First-principles data

According to PBE0, half-Heusler BiPdEr has an a-axis lattice constant of 6.627 angstrom. Experimentally, it has a = 6.595 Å (300 K, powder X-ray diffraction).